DFT results

According to r2SCAN+D3(BJ), C₁₆H₆N₄O₄ (space group P2₁) (P = 1.5 GPa) has an a-axis length of 3.560 Å, a cell length b of 8.356 Å, a c of 19.69 Å, a theoretical density of 1.807 g cm⁻³, a mean distance to the closest neighbouring atom of 1.203 Å and a shortest bond length from O to its first coordination sphere of 1.219 Å.

According to r²SCAN, a two-dimensional structure of Sn₂GeSe₆ has an a-axis length of 3.761 Å, a cell length b of 19.55 Å, a mean distance to the closest neighbouring atom of 2.634 Å, a distance between the outermost atomic planes of 3.197 Å, a shortest bond length from Sn to its first coordination sphere of 2.691 Å and a longest Sn–neighbour distance in the first coordination sphere of 2.727 Å.

As measured, Al2Si4O11 (P-1) has a = 5.191 Å (powder X-ray diffraction, on the paper's own axes). According to HSE06+D3, dehydroxylated pyrophyllite (Al2Si4O11) (space group P-1) has an a-axis length of 5.188 Å, a cell length b of 5.190 Å, a c of 9.564 Å, a theoretical density of 2.559 g cm⁻³ and a mean distance to the closest neighbouring atom of 1.626 Å.

According to r²SCAN, Ti₃ZrGe₂ (space group Fmm2) (+0.8% [100] uniaxial strain) has an a-axis length of 5.207 Å, a cell length b of 9.040 Å, a c of 8.795 Å, a theoretical density of 6.099 g cm⁻³, a mean distance to the closest neighbouring atom of 2.669 Å and a shortest bond length from Ge to its first coordination sphere of 2.603 Å.

At the r²SCAN level, Mg₇Se₅Te₂ (space group R3m) (+2% [112̄0] uniaxial strain) shows an a-axis length of 4.293 Å, a c of 73.61 Å, a theoretical density of 3.428 g cm⁻³, a mean distance to the closest neighbouring atom of 2.600 Å, a shortest bond length from Mg to its first coordination sphere of 2.572 Å and a longest Mg–neighbour distance in the first coordination sphere of 2.791 Å.

According to r²SCAN, Hf3Zr3Ru4Ir2 (space group P4/mmm) has an a-axis length of 4.638 Å, a c of 9.623 Å, a theoretical density of 12.82 g cm⁻³ and a mean distance to the closest neighbouring atom of 2.815 Å.

According to r²SCAN, InAlW₂O₈ (space group Cm) has an a-axis length of 9.308 Å, a cell length b of 5.961 Å, a c of 4.730 Å, a theoretical density of 8.078 g cm⁻³, a mean distance to the closest neighbouring atom of 1.938 Å and a β (conventional cell) of 93.05 °.

At the r²SCAN level, ZrNb2VN4 (space group P2/m) (spins ferromagnetic) shows an a-axis length of 5.364 Å, a cell length b of 3.137 Å, a c of 5.431 Å, a theoretical density of 7.404 g cm⁻³, a mean distance to the closest neighbouring atom of 2.187 Å and a β (conventional cell) of 109.5 °.

Experiment gives unstrained ZnSiO3 (ilmenite, R-3) a = 4.746, c = 13.757 Å and a density of 5.253 g/cm³ (X-ray density, powder X-ray diffraction). At the HSE06 level, ilmenite-type ZnSiO3 (space group R-3) (+2.4% uniaxial strain along [0001]) shows an a-axis length of 4.734 Å, a c of 14.16 Å, a theoretical density of 5.126 g cm⁻³, a mean distance to the closest neighbouring atom of 1.816 Å, a shortest bond length from Si to its first coordination sphere of 1.774 Å and a longest Si–neighbour distance in the first coordination sphere of 1.805 Å.

At the PBEsol level, Al₇Ni₂Co₃Pt₂ (space group P2/m) shows an a-axis length of 6.501 Å, a cell length b of 2.940 Å, a c of 9.096 Å, a theoretical density of 8.416 g cm⁻³, a mean distance to the closest neighbouring atom of 2.481 Å and a β (conventional cell) of 97.58 °.

According to r²SCAN, cadmium aluminate (space group P2₁/m) ((001)-plane biaxial strain: +1%) has an a-axis length of 5.617 Å, a cell length b of 3.751 Å, a c of 6.953 Å, a theoretical density of 5.271 g cm⁻³, a mean distance to the closest neighbouring atom of 1.932 Å and a shortest bond length from Cd to its first coordination sphere of 2.205 Å.

When C4H3Cl2NS (P21/c) is measured, a = 4.243, b = 17.151, c = 9.164 Å (single crystal, 293 K, single-crystal X-ray diffraction, on the paper's own axes). According to r2SCAN+D3(BJ), C₄H₃Cl₂NS (space group P2₁/c) has an a-axis length of 4.133 Å, a cell length b of 16.92 Å, a c of 9.006 Å, a theoretical density of 1.778 g cm⁻³, a mean distance to the closest neighbouring atom of 1.331 Å and a β (conventional cell) of 94.79 °.

According to r²SCAN, Pd₂Ru₃Ta₃ (space group Pmmm) ((100)-plane biaxial strain: -1.5%) has an a-axis length of 3.925 Å, a cell length b of 3.893 Å, a c of 7.924 Å, a theoretical density of 14.52 g cm⁻³, a mean distance to the closest neighbouring atom of 2.703 Å and a shortest bond length from Ta to its first coordination sphere of 2.648 Å.

According to r²SCAN, TiHf₂O₅ (space group Cmc2₁) (P = 4 GPa) has an a-axis length of 3.951 Å, a cell length b of 10.40 Å, a c of 10.38 Å, a theoretical density of 7.555 g cm⁻³, a mean distance to the closest neighbouring atom of 2.036 Å and a shortest bond length from Hf to its first coordination sphere of 1.989 Å.

Experimentally, V2O5 (P21/m) has a = 7.114 Å (beta, monoclinic high-pressure polymorph, powder, crystal structure data from earlier work, on the paper's own axes). Experimentally, V2O5 (α, Pmmn) has a density of 3.4 g/cm³. At the r2SCAN+D3(BJ) level, β-V2O5 (space group P21/m) shows an a-axis length of 6.257 Å, a cell length b of 3.549 Å, a c of 7.040 Å, a theoretical density of 3.864 g cm⁻³, a mean distance to the closest neighbouring atom of 1.698 Å and a β (conventional cell) of 90.32 °.

As measured, VO2 (tetragonal VO2(R), P42/mnm) has a = 4.554, c = 2.856 Å (above the 68 C transition). As measured, VO2 (tetragonal, P42/mnm) has a density of 4.65 g/cm³ (theoretical density). According to PBEsol, rutile vanadium dioxide (parallel spins) has an a-axis length of 4.540 Å, a c of 2.806 Å, a theoretical density of 4.763 g cm⁻³ and a mean distance to the closest neighbouring atom of 1.907 Å.

According to r2SCAN+D3(BJ), CH₇F₅N₆O₂S (space group P1̄) has an a-axis length of 6.855 Å, a cell length b of 7.708 Å, a c of 8.367 Å, a theoretical density of 2.091 g cm⁻³, a mean distance to the closest neighbouring atom of 1.233 Å and a shortest bond length from O to its first coordination sphere of 1.244 Å.

According to r²SCAN, Sn₂Hg₃CdSi₂P₈ (space group C2) has an a-axis length of 8.166 Å, a cell length b of 11.20 Å, a c of 8.176 Å, a theoretical density of 5.574 g cm⁻³, a mean distance to the closest neighbouring atom of 2.345 Å and a β (conventional cell) of 90.00 °.

When CaLu2O4 (CaFe2O4 type, Pnma) is measured, the density is 8.09 g/cm³ (single crystal, X-ray diffraction). At the r²SCAN level, CaLu2O4 (space group Fd-3m) shows an a-axis length of 9.456 Å, a theoretical density of 7.133 g cm⁻³ and a mean distance to the closest neighbouring atom of 2.246 Å.

According to r²SCAN, PtYP (space group P6̄m2) has an a-axis length of 4.100 Å, a c of 3.919 Å, a theoretical density of 9.165 g cm⁻³ and a mean distance to the closest neighbouring atom of 2.603 Å.

At the HSE06 level, CsVN2 (space group Fd-3m) shows an a-axis length of 8.280 Å, a theoretical density of 4.958 g cm⁻³, a mean distance to the closest neighbouring atom of 2.203 Å, a shortest bond length from N to its first coordination sphere of 1.793 Å and a longest N–neighbour distance in the first coordination sphere of 1.793 Å.

In experiments on Cr2B (Fddd), a = 4.261, b = 7.402, c = 14.704 Å (powder, X-ray diffraction, on the paper's own axes). In experiments on unstrained Cr2B (orthorhombic, Fddd), the density is 6.53 g/cm³ (calculated from the unit cell). At the r²SCAN level, orthorhombic dichromium boride ((001)-plane biaxial strain: +3.6%) shows an a-axis length of 4.340 Å, a cell length b of 7.556 Å, a c of 14.23 Å, a theoretical density of 6.534 g cm⁻³, a mean distance to the closest neighbouring atom of 2.199 Å and a shortest bond length from B to its first coordination sphere of 2.172 Å.

According to HSE06, Ga₂Ni₄ZrHf₃Sb₂ (space group C2) (-1.2% [001] uniaxial strain) has an a-axis length of 8.383 Å, a cell length b of 11.93 Å, a c of 5.883 Å, a theoretical density of 9.859 g cm⁻³, a mean distance to the closest neighbouring atom of 2.539 Å and a shortest bond length from Sb to its first coordination sphere of 2.557 Å.

At the r²SCAN level, Al₁₂PtNi (space group P1̄) shows an a-axis length of 4.804 Å, a cell length b of 5.616 Å, a c of 8.680 Å, a theoretical density of 4.534 g cm⁻³, a mean distance to the closest neighbouring atom of 2.653 Å and a shortest bond length from Ni to its first coordination sphere of 2.579 Å.